DFT results

ScAlNb2O8 in C222, no. 21, +3.6% biaxial strain in the (010) plane by optB88-vdW (remark: doubtful) => electron effective mass 0.48 m_e
Rb4CuBiBr3 in P-6m2, no. 187 by DFT (PBEsol) => electronic density of states near the Fermi level (within about 0.2 eV) 0.312 states/eV per atom
Ag2PbSnS5 in P3m1 by rev-vdW-DF2 => mass density 6.153 g/cm^3, average distance from each atom to its closest neighbor 2.647 Å, cell length a 3.834 Å, c lattice constant 14.88 Å, mean bond length between the Ag site and its 6 nearest neighbours 2.651 Å
2H-SiC by optB88-vdW (remark: doubtful: it includes the strain energy of another functional's geometry) => formation energy from the elements -0.27 eV atom⁻¹; vs experiment: SiC (β, cubic, F-43m): formation enthalpy = -65.3 kJ/mol (298 K)
L10 FeNi, -1% biaxial strain in the (001) plane by LDA (VWN) => magnetic moment per atom 1.51 μ_B/atom; vs experiment: unstrained FeNi (alloy, Fm-3m): saturation moment per atom = 1.64 μB (magnetic induction)
HgTe in F-43m, no. 216, +2.4% uniaxial strain along [001] by PBE0 => calculated band gap 0.00 eV; vs experiment: unstrained HgTe (F-43m): band gap = 0 eV (a semimetal, at an unstated temperature)
Fe in Fm-3m, no. 225 by r2SCAN+rVV10 (remark: doubtful) => C44 273.9 GPa, Voigt-Reuss-Hill Poisson ratio ν_VRH 0.256, aggregate compressional wave velocity V_P 7.816 km/s, transverse elastic wave velocity in the polycrystal 4.477 km/s, Debye temperature from elastic constants 690.4 K; vs experiment: Fe (Im-3m): Poisson's ratio = 0.28 (welded), longitudinal speed of sound = 5.85 km/s (293 K, isotropic solid), transverse speed of sound = 3225 m/s (polycrystal, soft iron); Fe (α, bcc, Im-3m): Debye temperature = 467 K
Mg2Zn3O5 in R3m, no. 160, -2.4% biaxial strain in the (0001) plane by BLYP+D3 => calculated minimum direct band gap 1.507 eV; vs experiment: Zn0.6Mg0.4O (alloy, wurtzite, P63mc): optical gap = 4.35 eV (film, 298 K, direct-gap plot, excitonic edge, barrier layer, optical transmittance)
Se in P3121, no. 152 by PBE+D4 => calculated band gap 0.43 eV; vs experiment: band gap = 1.84 eV (gray, helical chains)
Fe2Co4PbSi in R-3m, no. 166, -0.5% biaxial strain in the (0001) plane by DFT (PBE) => cell length a 4.020 Å, c lattice constant 21.72 Å, mass density 9.550 g/cm^3, average distance from each atom to its closest neighbor 2.385 Å, d_min(Si–first shell) 2.263 Å, longest Si bond length in the first coordination shell 2.433 Å
AlBiFe2O6 in R3, no. 146, +0.75% uniaxial strain along [0001] by DFT (PBEsol) => electron effective mass 1.66 m_e
PdSeS in Pca21, +0.8% biaxial strain in the (001) plane by HSEsol => calculated minimum direct band gap 1.101 eV; vs experiment: unstrained PdSeS (alloy, Pbca): band gap = 0.65 eV